DFT results

compound, symmetry, system, theory, remark, result, lab value
SiGe, P3m1, -, optB88-vdW, -, volume 21.9 Å³/atom, -
MgZn2O3, Imm2, +2.4% uniaxial strain along [001], vdW-DF2, -, E_strain 1.509 meV atom⁻¹; uniaxial stress (tension positive) 1.607 GPa, -
ZrTi3Si4, Pm, +5.4% shear strain between [100] and [010], optB88-vdW, -, computed energy gap 0.00 eV, -
SrCa3Zn2N4, Amm2, -0.75% biaxial strain in the (001) plane, DFT (PBEsol), -, "E_strain 1.043 meV atom⁻¹; average in-plane normal stress (+ tensile, − compressive) -1.263 GPa", -
Zn4S2SeTe, P3m1, "+4.5% uniaxial strain along [0001], other dimensions held", PBE+D3, -, computed lowest direct band-gap energy E_dir 0.266 eV, -
ordered InSe0.25S0.75, P-3m1, +2% biaxial strain in the (0001) plane, GLLB-SC, -, electron effective mass m* 0.15 mₑ, -
NdFeCoGe2, I-4m2, -, SevenNet-l3i5 (machine-learned potential), -, ΔHf -0.57 eV atom⁻¹, -
ZnGeSi2N4, I-4, at 1.5 GPa, DFT (PBEsol), -, average DOS within approximately ±0.2 eV of the Fermi level 0.087 states/eV per atom, -
KCuO, F-43m, -, hybrid DFT (HSE06), -, computed lowest direct band-gap energy E_dir 0.858 eV, -
In3GaSe4, P3m1, -3% biaxial strain in the (0001) plane, PBE+D3(BJ), -, volume 27.0 Å³/atom, -
ordered Ga0.5Al1.5O3, R3, -0.75% biaxial strain in the (0001) plane, DFT (LDA), -, volume 8.5 Å³/atom, -
potassium niobate (KNbO3), R-3, -, DFT (PBEsol), -, computed lowest direct band-gap energy E_dir 4.018 eV, -
stishovite (silica), P42/mnm, -, HSEsol, -, computed energy gap 7.44 eV, "optical gap = 8.75 eV (single crystal, 290 K, optical absorption threshold)"
Ce3SnO8, C2/m, -, MACE-MPA-0+D3(BJ) (machine-learned potential), -, bulk modulus B0 186 GPa, -
TaCu, P4/nmm, -, DFT (PBE), -, ΔHf 0.14 eV atom⁻¹, -
NbWS4, Cm, -, DFT (r2SCAN), -, computed energy gap 0.00 eV, -
aluminum phosphide (AlP), R-3m, -, GFN1-xTB (tight binding), -, volume 22.8 Å³/atom, -
B1 lead sulfide, -, started as Pmmn, DFT (PBEsol), -, ν_VRH 0.267; longitudinal sound velocity vl (polycrystalline) 3.677 km/s; S-wave velocity of the polycrystalline material 2.072 km/s; elastic Debye temperature θD 232.5 K, "Poisson's ratio = 0.27 (cubic, polycrystal, 293 K), longitudinal speed of sound = 3.77 km/s (galena), transverse speed of sound = 1910 m/s (NaCl type), Debye temperature = 229 K (from elastic constants)"
ordered Sn0.5Ge0.25Si0.25, P-4m2, -, DFT (PBEsol), -, lowest zone-center optical phonon frequency (negative if imaginary) 58.76 cm⁻¹, -
Rb2PtC2, P-3m1, -, DFT (PBE), doubtful, ⟨ε∞⟩ 7.740; directionally averaged long-wavelength refractive index 2.782, -
VMn2Al, P42/mmc, -, DFT (PBE), doubtful, volume 12.3 Å³/atom, -
Y3Co3As4, I-43d, -, DFT (PBE), -, maximum site-projected spin moment 0.600 μ_B, -
Bi2Sb4Se3Te6, -, "two-dimensional crystal, +1% biaxial strain in its plane", DFT (PBE), -, ionization energy 5.19 eV, -
zirconium tetrachloride (ZrCl4), P2/c, -, PBE+D3(BJ), without LO-TO splitting, ω_max(Γ) 397 cm⁻¹, -
TlGaSSe, P-6m2, -, rVV10, -, elastic tensor component C44 7.22 GPa; ν_VRH 0.298, -
NbAl2, P6222, -, DFT (PBEsol), -, ρ_calc 4.898 g cm⁻³; average nearest-neighbor distance ⟨dNN⟩ 2.715 Å; lattice constant a 4.978 Å; lattice parameter c 6.961 Å; mean bond length between the Nb site and its 10 nearest neighbours 2.810 Å, -
Ba2ZrRuO6, Fm-3m, at 1.5 GPa, LAK, -, computed energy gap 0.00 eV, -
Hf5Ni9Si4P3, P-6, -, DFT (PBE), -, magnetic moment per atom 0.00 Bohr magnetons per atom, -
arsenolite (As2O3), Fd-3m, -, r2SCAN+D3(BJ), -, volume 16.2 Å³/atom, volume = 16.98 Å³/atom (diffraction)
Ga6TeSe2S3, -, "two-dimensional crystal, +1.6% uniaxial strain along a shortest lattice vector, other dimensions held", DFT (r2SCAN), doubtful, ionization energy 6.22 eV, -
BaAl2SnO6, R32, at 1.5 GPa, DFT (PBEsol), doubtful: the gap is so narrow that the bands may be inverted, directionally averaged hole effective mass (harmonic mean) 0.987 mₑ, -
titanium monosulfide (TiS), P-6m2, +2% uniaxial strain along [0001], DFT (PBE), doubtful, average DOS within approximately ±0.2 eV of the Fermi level 0.190 states/eV per atom, -